Computed values

Q: What does CHGNet 0.3.0 (machine-learned potential) give for the (0001) surface of Cs (P63/mmc) (4.4 Å film)?
A: The surface formation energy is 0.01 J m-2.

Task: estimate the rev-vdW-DF2 result for orthorhombic WMo2(001) (Fmmm) (t_film = 13.4 Å).
Answer: DOS within ~0.2 eV of E_F 0.792 states/eV per atom

Q: What does GGA-PBEsol give for tetragonal Cd2SSe (P4/nmm)?
A: The DOS within ~0.2 eV of E_F is 0.149 states/eV per atom.

Q: What does PET-OMAD-S (machine-learned potential) give for tetragonal TiV4Si3(101) (I4/mcm) (t_film = 6.3 Å)?
A: The surface formation energy is 2.31 J m-2.

Q: What does GGA-PBE give for monoclinic FeAsS (P2_1/c) (remark: doubtful)?
A: The unit cell dimension a is 5.748 angstrom, the lattice parameter b is 5.679 angstrom, the c lattice constant is 5.770 angstrom, the crystal density is 6.191 g/cm3, the average nearest-neighbor distance ⟨d_NN⟩ is 2.260 angstrom and the conventional unit-cell parameter β is 112.0 degrees.
When it is measured, a = 5.761, b = 5.684, c = 5.767 Å (single crystal, 298 K, single-crystal X-ray diffraction, on the paper's own axes) and the density is 6.18 g/cm³ (arsenopyrite, X-ray density).

Task: estimate the GGA-PBEsol result for a neutral cesium vacancy defect in orthorhombic Cs2HgGeCl6 (Amm2) (supercell of 30 atoms).
Answer: DOS within ~0.4 eV of E_F 0.109 states/eV per atom

Task: estimate the vdW-DF-cx result for monoclinic HfZrWN3 (C2).
Answer: DOS within ~0.4 eV of E_F 0.305 states/eV per atom

Q: What does GGA-PBE give for hcp Cd(10-11) (t_film = 9.5 Å) (remark: doubtful: the cells may differ in a second way, such as a distortion that only some of them made, so their differences needn't come from the stated change)?
A: The surface formation energy is 0.36 J m-2.
Measurements on Cd (phase not stated) find a mean surface energy of 0.67 J/m² (573 K).